When PdScSi (space group Pnma) is calculated with r2SCAN meta-GGA, the net magnetization is 0.00 μB per atom.

We ran r2SCAN meta-GGA on the (10-11) surface plane of AgGeLu (space group P-62m) and found that its γ_surf is 1.37 J m⁻².

We ran r2SCAN meta-GGA on the (112) surface of YTi2Ir2 (space group I4/mmm) and found that its vacuum work function is 4.20 eV.

We ran r2SCAN+rVV10 on the (01-13) surface plane of AgTe₂Tm (space group P3m1) (remark: perhaps lowered by a distortion) and found that its γ_surf is 0.48 J m⁻².

When Cu₉LaLi₂ (space group R-3m) is calculated with r2SCAN meta-GGA, the formation enthalpy is -0.09 eV atom⁻¹.

When BaP₂Zn₂ (space group Pnma) is calculated with r2SCAN meta-GGA, the compression modulus is 67 GPa.

When ZnIn2GeN4 (space group Pc) is calculated with HSE06 hybrid DFT, the theoretical minimum direct band gap is 1.63 eV and the theoretical electronic band gap E_g with SOC included is 1.63 eV.

When an interstitial P atom (Pᵢ) in C₃GaTi₂Zr₂ (space group P6₃/mmc) is calculated with r2SCAN meta-GGA, the relaxation volume Ω_rel of an interstitial phosphorus atom is 4.9 Å^3 and the net cell magnetic moment change ΔM for one added P atom is 0.00 μ_B.

We ran HSE06 hybrid DFT on tetradymite (Bi₁₄S₈Te₁₃) (space group R-3) and found that its theoretical minimum direct band gap is 0.83 eV and its theoretical electronic band gap E_g with SOC included is 0.06 eV.

We ran G₀W₀@r2SCAN on ferroelectric LiNbO3 (space group R3c) and found that its bandgap calculated with G0W0 is 5.38 eV. As measured, it has a band gap of 4.0 eV (approximate value).

When InNTi₃ (space group Pm-3m) is calculated with r2SCAN+rVV10, the compression modulus is 156 GPa.

We ran r2SCAN meta-GGA on C₂CsN₅ (space group C2/c) and found that its calculated density is 2.72 g/cc, its formation energy with respect to competing phases is 247 meV per atom and its cohesive energy per atom is 4.92 eV atom⁻¹.

When the (10-11) surface plane of niccolite (AsNi) (no spin) is calculated with r2SCAN+rVV10, the γ_surf is 1.15 J m⁻².

When Ti4GaC2 (space group Cmcm) is calculated with r2SCAN meta-GGA, the compression modulus is 179 GPa.

When the (0001) surface of VCrGeC (space group P-3m1) (no spin) is calculated with r2SCAN meta-GGA, the γ_surf is 2.14 J m⁻².

We ran G₀W₀@r2SCAN on Br₉CsHf₂ (space group P2/c) and found that its lowest direct QP gap from one-shot GW starting from r2SCAN is 5.49 eV and its minimum direct gap minus fundamental gap from G0W0 on top of r2SCAN is 0.10 eV.

We ran r2SCAN+rVV10 on Dy₄PbTe₃ (space group Cmmm) and found that its formation enthalpy is -1.39 eV atom⁻¹.

We ran HSE06 hybrid DFT on As₂BaO₈Sr₂ (space group R-3m) and found that its net magnetization is 0.00 μB per atom.

We ran r2SCAN+rVV10 on grumiplucite (Bi₂HgS₄) (space group C2/m) and found that its volume is 25.4 Å³/atom. In experiments on it, the volume is 25.32 Å³/atom (diffraction).

When orthorhombic CaHfO₃ is calculated with a search for surface states (r2SCAN) (remark: may differ on a face or cut of like energy), the theoretical energy depth to which empty surface states extend into the bandgap is 0.87 eV, the theoretical extension of filled surface states into the gap from the valence band edge is 0.72 eV and the theoretical portion of the bandgap spanned by surface states is 1.58 eV.

When GaPd₂Te (space group Pmc2₁) is calculated with r2SCAN meta-GGA, the formation enthalpy is -0.42 eV atom⁻¹.

When Nd3TaO7 (space group Cmcm) is calculated with DD-r2SCANH (remark: 4f levels left out), the theoretical E_gap is 5.81 eV.

We ran r2SCAN meta-GGA on the (113) surface plane of Fe₃GaPt₄ (space group P4/mmm) and found that its γ_surf is 1.71 J m⁻².

When Al₂Mg₃N₄ (space group C2/c) is calculated with a search for surface states (r2SCAN), the theoretical energy depth to which empty surface states extend into the bandgap is 1.31 eV, the theoretical extension of filled surface states into the gap from the valence band edge is 0.01 eV and the theoretical portion of the bandgap spanned by surface states is 1.33 eV.